Formula; Symmetry; System; Method; Remark; Result; observed
Li2BaCaP2; P-3m1; Rb substituting for Ba, 1 in 4; vdW-DF3-opt1; -; "theoretical widest DOS gap near the Fermi level E_F 0.760 eV; theoretical energy separation between the highest filled and lowest empty states 0.000 eV"; -
InGaZnO4; R3m; Mn substituting for In, 1 in 7; HSE06; doubtful; theoretical widest DOS gap near the Fermi level E_F 2.391 eV; undoped InGaZnO4 (R-3m): band gap 3.5 eV (single crystal)
calcium orthostannate; Pbam; -; AM05; -; "theoretical widest DOS gap near the Fermi level E_F 2.958 eV; theoretical energy separation between the highest filled and lowest empty states 2.958 eV"; band gap 5.05 eV
WZ gallium arsenide; -; antimony substituting for gallium (Sb_Ga), site fraction 1/18; HSEsol; doubtful; "theoretical widest DOS gap near the Fermi level E_F 0.422 eV; total magnetization of the cell 0.000 μ_B"; GaAs (phase not stated): band gap 1.42 eV (approximate, undoped)
ScBa2AsO6; Fm-3m; nitrogen substituting for oxygen (N_O), site fraction 1/24; HSE06; -; "theoretical widest DOS gap near the Fermi level E_F 2.971 eV; theoretical energy separation between the highest filled and lowest empty states 0.000 eV; total magnetization of the cell 1 μ_B; max. atomic spin moment m_s 0.670 μ_B"; -
LiHAlPO5; P-1; lead substituting for aluminum (Pb_Al) (site 1 of 2), site fraction 1/4; DD-RSH-CAM; -; "theoretical widest DOS gap near the Fermi level E_F 3.891 eV; theoretical energy separation between the highest filled and lowest empty states 3.210 eV; total magnetization of the cell 1 μ_B; max. atomic spin moment m_s 0.281 μ_B"; -
Cd3Mg3S2Se4; Cm; neutral sulfur on the selenium site (S_Se) (site 2 of 4), 36 atoms per supercell; DD-RSH-CAM; -; "theoretical widest DOS gap near the Fermi level E_F 3.421 eV; theoretical energy separation between the highest filled and lowest empty states 3.421 eV"; -
Zn3MgS4; Cm; aluminum substituting for zinc (Al_Zn) (site 1 of 3), site fraction 1/12; LDA; -; "theoretical widest DOS gap near the Fermi level E_F 2.049 eV; theoretical energy separation between the highest filled and lowest empty states 0.000 eV"; Zn0.75Mg0.25S (alloy, P63mc): band gap 3.95 eV (film, 300 K, optical transmission)
Al3GaInP5; P1; neutral gallium vacancy (V_Ga), 40 atoms per supercell; PBEsol; -; "theoretical widest DOS gap near the Fermi level E_F 1.050 eV; theoretical energy separation between the highest filled and lowest empty states 0.000 eV"; -
ZrNCl; -; sheet; PBEsol; -; "theoretical widest DOS gap near the Fermi level E_F 1.786 eV; theoretical energy separation between the highest filled and lowest empty states 1.786 eV"; -
GaSc2Y2N5; R3m; phosphorus substituting for nitrogen (P_N) (next to 3 Ga and 3 Y), site fraction 1/15; HSE06; -; "theoretical widest DOS gap near the Fermi level E_F 1.232 eV; theoretical energy separation between the highest filled and lowest empty states 1.232 eV"; -
RuAl2; I4/mmm; -; HSE06; -; "theoretical widest DOS gap near the Fermi level E_F 0.488 eV; theoretical energy separation between the highest filled and lowest empty states 0.488 eV"; RuAl2 (Fddd): band gap 0.3 eV (polycrystal, 95% dense, Arrhenius fit of resistivity above 500 K)
LiP; P21/c; -; HSE06; -; "theoretical widest DOS gap near the Fermi level E_F 1.472 eV; theoretical energy separation between the highest filled and lowest empty states 1.472 eV"; -
Al3GaIn3P7; Cm; neutral indium vacancy (V_In) (site 1 of 3), 42 atoms per supercell; GAM; doubtful; theoretical widest DOS gap near the Fermi level E_F 0.987 eV; -
silver aluminum telluride; I-42d; rhenium substituting for silver (Re_Ag), site fraction 1/8; r2SCAN; doubtful; theoretical widest DOS gap near the Fermi level E_F 0.424 eV; undoped AgAlTe2 (chalcopyrite, I-42d): band gap 2.27 eV (direct)
MgZrO3; R-3; Li substituting for Mg, 1 in 8; DD-RSH-CAM; -; "theoretical widest DOS gap near the Fermi level E_F 5.947 eV; theoretical energy separation between the highest filled and lowest empty states 1.192 eV; total magnetization of the cell 1 μ_B; max. atomic spin moment m_s 0.269 μ_B"; -
KHBrI; Pm; chlorine substituting for iodine (Cl_I), site fraction 1/8; GW (G0W0@r²SCAN); -; "theoretical widest DOS gap near the Fermi level E_F 6.261 eV; theoretical energy separation between the highest filled and lowest empty states 6.261 eV"; -
Ta2O5; Cmmm; Se substituting for O (site 3 of 3), 5% Se; LDA; -; "theoretical widest DOS gap near the Fermi level E_F 1.436 eV; theoretical energy separation between the highest filled and lowest empty states 1.436 eV"; undoped Ta2O5 (phase not stated): band gap 3.9 eV
ZrY2CaO6; R3; lanthanum substituting for yttrium (La_Y) (site 2 of 2), site fraction 1/8; HSE06; -; "theoretical widest DOS gap near the Fermi level E_F 6.145 eV; theoretical energy separation between the highest filled and lowest empty states 6.145 eV"; -
Al3P2As; P21; -; WC; -; "theoretical widest DOS gap near the Fermi level E_F 1.701 eV; theoretical energy separation between the highest filled and lowest empty states 1.701 eV"; -
GaInCu2O4; P-3m1; neutral oxygen vacancy (V_O) (next to 1 Cu and 3 Ga), 32 atoms per supercell; PBEsol; -; "theoretical widest DOS gap near the Fermi level E_F 0.729 eV; theoretical energy separation between the highest filled and lowest empty states 0.729 eV"; -
PbSr3Te4; Pmmm; -; HSE12s; -; "theoretical widest DOS gap near the Fermi level E_F 2.193 eV; theoretical energy separation between the highest filled and lowest empty states 2.193 eV"; -
wurtzite-derived zinc silicon nitride; -; sulfur substituting for nitrogen (S_N) (site 2 of 2), site fraction 1/16; HSE06; -; "theoretical widest DOS gap near the Fermi level E_F 4.122 eV; theoretical energy separation between the highest filled and lowest empty states 0.000 eV"; -
ZrAg2Rb2S2Se2; C2; titanium substituting for zirconium (Ti_Zr), site fraction 1/4; HSE06; -; "theoretical widest DOS gap near the Fermi level E_F 2.698 eV; theoretical energy separation between the highest filled and lowest empty states 2.698 eV"; -
HgMgSe2; P2_1/m; -; evGW0@r²SCAN; -; "theoretical widest DOS gap near the Fermi level E_F 1.357 eV; theoretical energy separation between the highest filled and lowest empty states 1.357 eV"; -
CaV2O6; C2/m; In substituting for V, 1 in 6; LC-ωPBE; doubtful; theoretical widest DOS gap near the Fermi level E_F 7.898 eV; -
GaIn6N7; R-3; -; HSE06; -; "theoretical widest DOS gap near the Fermi level E_F 1.240 eV; theoretical energy separation between the highest filled and lowest empty states 1.240 eV"; -
NaSr2TlCl6; R3; In substituting for Tl, 1 in 4; DD-r²SCANH; -; "theoretical widest DOS gap near the Fermi level E_F 6.428 eV; theoretical energy separation between the highest filled and lowest empty states 6.428 eV"; -
Sr5BaO6; C2/m; hydrogen substituting for oxygen (H_O) (site 1 of 2), site fraction 1/18; PBEsol; -; "theoretical widest DOS gap near the Fermi level E_F 2.784 eV; theoretical energy separation between the highest filled and lowest empty states 0.000 eV"; -
barium titanate; Amm2; zirconium substituting for titanium (Zr_Ti), doped with 8.33% zirconium; HSE06; -; "theoretical widest DOS gap near the Fermi level E_F 3.889 eV; theoretical energy separation between the highest filled and lowest empty states 3.889 eV"; undoped BaTiO3 (tetragonal, P4mm): band gap 3.3 eV
SnGe2Si3N8; Imm2; -; GW (G0W0@HSE06); -; "theoretical widest DOS gap near the Fermi level E_F 3.858 eV; theoretical energy separation between the highest filled and lowest empty states 3.858 eV"; -
Ba2GeAs2; P21/c; Si substituting for As (site 2 of 2), 1 in 16; HSE06; doubtful: a hybrid seldom loses a moment, so this one has probably kept a false state from its start; "theoretical widest DOS gap near the Fermi level E_F 0.618 eV; theoretical energy separation between the highest filled and lowest empty states 0.000 eV; total magnetization of the cell 0.000 μ_B; max. atomic spin moment m_s 0.000 μ_B"; -